Computed values

Formula & Space group & System & Functional & Remark & Result & expt. \\
\hline
CdCoAs2O7 & C2/c & - & PBE+U & - & formation energy from the elements -1.6 eV atom⁻¹ & - \\
ReAg₂Cl₆ & R3̄, #148 & - & rVV10 & not the ground state & formation energy from the elements -0.7 eV atom⁻¹ & - \\
MgV2O6 & C2/m & at 4 GPa & PBEsol & - & volume per atom 11 A^3/atom & MgV2O6 (C2/m) at ambient pressure: volume = 11.28 Å³/atom (diffraction) \\
V3Sb2 & R-3m & -2% biaxial strain in the (0001) plane & PBE & - & mean density of states in a window of roughly ±0.2 eV centred on EF 0.813 states/eV per atom; strain energy 13.44 meV/atom; half-trace of the in-plane stress tensor (compression negative) -6.220 GPa & - \\
AlIn₄GaS₆ & - & 2D sheet, lattice parameters set to AlIn₄GaSe₆ values & PBEsol & - & calculated min. direct gap 1.108 eV & - \\
Sn₂C & P3m1, #156 & - & LDA & - & mean density of states in a window of roughly ±0.4 eV centred on EF 0.266 states/eV per atom & - \\
SrSnTi₂O₆ & P4/mmm, #123 & - & SevenNet-0 (machine-learned potential) & - & formation energy from the elements -2.7 eV atom⁻¹ & - \\
RbGeBr₃ & Pm3̄m, #221 & at a pressure of 2 GPa & PW91 & - & bulk modulus 32 GPa & - \\
Sr₂MnFeO₆ & P4/mmm, #123 & +1.5% biaxial strain in (001), no Poisson relaxation & PBEsol & - & total magnetic moment per atom 0.7 μ_B/atom & - \\
HfZrTa₂W₂ & Pmma, #51 & - & PBEsol & - & formation energy from the elements -0.1 eV atom⁻¹ & - \\
ScInN2 & R-3m & +1% biaxial strain in the (0001) plane & PBE & - & ε⊥ (normal to the (0001) plane) -0.522 % & - \\
Mn₃Al & Fm3̄m, #225 & - & WC & not the ground state & total magnetic moment per atom 0.6 μ_B/atom & - \\
Pb₂CaI₆ & P3m1, #156 & +1.5% biaxial strain in (0001), no Poisson relaxation & PET-OMat-S+D3(BJ) (machine-learned potential) & - & strain energy 1.987 meV/atom; half-trace of the in-plane stress tensor (compression negative) 0.500 GPa & - \\
Zr5CuPb3 & P63/mcm & +1% biaxial strain in the (0001) plane, other dimensions held & EAM (force field) & doubtful: it relaxed to a cell whose proportions differ from the given one's by over 8% & strain energy 2.296 meV/atom; half-trace of the in-plane stress tensor (compression negative) 1.363 GPa & - \\
Ge & - & sheet & LDA & doubtful & mean density of states in a window of roughly ±0.2 eV centred on EF 0.163 states/eV per atom & - \\
NbTaC2 & P4/mmm & - & SevenNet-l3i5 (machine-learned potential) & - & bulk modulus 310 GPa & - \\
InGa₂SbAs₂ & P3m1, #156 & - & SevenNet-l3i5 (machine-learned potential) & - & lowest zone-centre optic mode frequency (negative when imaginary) 42.56 cm-1 & - \\
CdZnO₂ & P3m1, #156 & - & LDA & - & second-order elastic constant C44 17.96 GPa; Poisson's ratio (Hill) 0.411; polycrystalline longitudinal elastic wave velocity vl 5.010 km s⁻¹; polycrystalline shear wave velocity 1.951 km s⁻¹; θD from the mean sound velocity 277.0 K & - \\
defect chalcopyrite HgGa₂Te₄ & I4̄, #82 & - & r²SCAN+rVV10 & - & volume per atom 32 A^3/atom & - \\
Pb₃ZrTi₂O₉ & P4mm, #99 & (001)-plane biaxial strain: +2% & PBEsol & - & volume per atom 13 A^3/atom & - \\
gamma-TiAl & - & - & LDA & - & volume per atom 15 A^3/atom & - \\
Rb₂PbSnBr₆ & P4/mmm, #123 & - & revPBE+D3(BJ) & - & me* 0.16 m_0 & - \\
Cs₂PtGe₂ & P3̄m1, #164 & - & PBE & - & volume per atom 48 A^3/atom & - \\
Ge₇Si & Pmm2, #25 & (100)-plane biaxial strain: +1.5% & PET-MAD-S 1.6 (machine-learned potential) & - & strain energy 4.162 meV/atom; half-trace of the in-plane stress tensor (compression negative) 1.959 GPa & - \\